Calculated properties

compound, symmetry, system, functional, remark, result, experimental value
Sc5Si0.75Sn2.25, P63/mcm, random alloy, r2SCAN, -, E_f -0.75 eV per atom, -
La2OSe2 (100), Pnma, "terminated by Se over La, from the bulk band edges", HSE06, -, electron affinity χ 2.44 eV, -
GdFe2Si2 (001), I4/mmm, terminated by a half-occupied layer of Gd over Si, r2SCAN, -, work function Φ 2.36 eV, -
Sc5AsSe4 (011), Immm, terminated by Sc over As, r2SCAN, -, work function Φ 3.09 eV, -
CsTmS2, R-3m, H(i), HSE06, 4f levels left out, (+/−) defect level above the top of the valence band 2.07 eV; (+/−) defect level below the bottom of the conduction band 0.94 eV, -
KCuZrSe3, Cmcm, "Cu vacancy, in the growth that favours it most", r2SCAN with HSE06 band edges, -, formation energy with the Fermi level at midgap -0.12 eV, -
ThSb, Fm-3m, -, r2SCAN+rVV10, -, atomic volume 32.0 Å^3/atom, volume = 31.52 Å³/atom (diffraction)
Dy2OS2, Pnma, "Dy(i), in the growth environment that most promotes this defect", r2SCAN with HSE06 band edges, -, "formation energy (charge +3, Fermi level at VBM) -2.77 eV; formation energy (charge +2, Fermi level at VBM) -0.66 eV; formation energy (charge +1, Fermi level at VBM) 2.03 eV; formation energy (charge 0, Fermi level at VBM) 5.03 eV; formation energy (charge -1, Fermi level at VBM) 8.40 eV", -